First-principles data

* rock salt SiC, +1.2% uniaxial strain along [111]: revPBE computed band gap 0.0 eV [experimental value: unstrained SiC (phase not stated): band gap = 3.0 eV (indirect, at low temperature)]
* BiSbSeTe2, free-standing 2D crystal, +4.5% uniaxial strain in its plane, at right angles to a shortest lattice vector: r2SCAN computed band gap 0.5 eV
* Ca2Hf2SnCl5 [Immm, orthorhombic]: PBE computed band gap 0.0 eV
* Se [P3121], -1% biaxial strain in the (0001) plane: HSE06 computed band gap 1.0 eV [experimental value: unstrained Se (P3121): band gap = 1.8 eV (0 K)]
* GeSi2O6 [C2, monoclinic]: PBEsol computed band gap 4.3 eV
* MgSiAs2 [P3m1, trigonal]: HSEsol computed band gap 0.0 eV [experimental value: MgSiAs2 (I-42d): band gap = 1.83 eV]
* Ga7Te10 [R32]: PBEsol computed band gap 0.8 eV
* SrTiO3 [P63/mmc], -1% uniaxial strain along [1-100]: r2SCAN computed band gap 2.3 eV [experimental value: unstrained SrTiO3 (cubic perovskite, Pm-3m): band gap = 3.2 eV]
* hexagonal LiO [P6_3/mmc, hexagonal], +0.5% uniaxial strain along [11-20]: HSE06@PBE computed band gap 4.4 eV [experimental value: unstrained LiO (P63/mmc): optical gap = 3.0 eV (powder, 295 K, UV/Vis diffuse reflectance)]
* TiSi2O6 [C222, orthorhombic]: GLLB-SC computed band gap 6.8 eV
* CsGeI2Br [Pmmm]: SCAN computed band gap 1.7 eV
* ordered MnSe0.5Te0.5 [P-6m2, hexagonal], on the lattice of Mn2STe: PBE computed band gap 0.0 eV [experimental value: MnSe0.5Te0.5 (alloy, P63mc): band gap = 2.7 eV (film, UV-visible optical transmission)]